Simulation summary

SCAN gives intermetallic FeRhPt4 (Amm2, orthorhombic) a calculated band gap of 0.0 eV.

HSE06+D3 predicts that CO2 (Pnma, orthorhombic) has a volume of 15 Å³ per atom. When CO2 (Pa-3) is measured, the volume is 14.82 Å³/atom (150 K, diffraction).

r2SCAN gives LiYbAg2Sb2 (P-3m1) (-3% biaxial strain in the (0001) plane) a volume of 21 Å³ per atom.

PET-OMat-S+D3(BJ) (machine-learned potential) gives CuAgCdSiSe2Te2 (Ama2, orthorhombic) a highest zone-centre vibration of the computed cell of 386.2 cm⁻¹ and an energy relative to the C2 order of 7.389 meV/atom.